Simulation summary

With r²SCAN+U, we obtain for Cs2LiMnCl6 in #139 a calculated bandgap energy of 0.73 eV. Calculations on LiZnN (lithium zinc nitride) in #82 with r²SCAN yield a volume per atom of 9.8 A^3/atom. Experiment gives LiZnN (F-43m) a volume of 9.67 Å³/atom (diffraction). Calculations on alpha-strontium cyanamide with r²SCAN+rVV10 yield a magnetic moment of 0.00 μB per atom. With PBE, we obtain for AgVP2Se6 in C2 a theoretical density of 4.25 g/cm^3, a formation energy with respect to competing phases of 13 meV/atom and a cohesive energy (E_coh) of 3.33 eV per atom. Calculations on NaMnF4 in #121 with r²SCAN+U+rVV10 yield a volume per atom of 12.0 A^3/atom. Measurements on NaMnF4 (P21/c) find a volume of 12.78 Å³/atom (diffraction). With PBE, we obtain for Mg2RhAg in Fm-3m a magnetic moment of 0.00 μB per atom. With r²SCAN, we obtain for CuMn2O4 (copper manganite) in #74 a max. atomic moment of 3.32 Bohr magnetons, a μ_0M_s of 0.49 T and an energy of the lowest non-ferromagnetic order relative to the ferromagnetic state of -13 meV per magnetic atom. Calculations on Ca2Au2O5 in #84 with PBE yield a theoretical density of 7.11 g/cm^3 and a cohesive energy (E_coh) of 4.27 eV per atom. With HSE06, we obtain for Ba3P14 in #6 a calculated bandgap energy of 1.36 eV. Calculations on LuAlO3 (LuAP) in #148 (compare: mixture) with RPBE yield a RPBE band gap of 4.31 eV. With HSEsol, we obtain for BaMg2P2 in #164 an E_f of -1.07 eV per atom. With r²SCAN, we obtain for PaRhAs in P63/mmc (no spin) a volume per atom of 19.5 A^3/atom.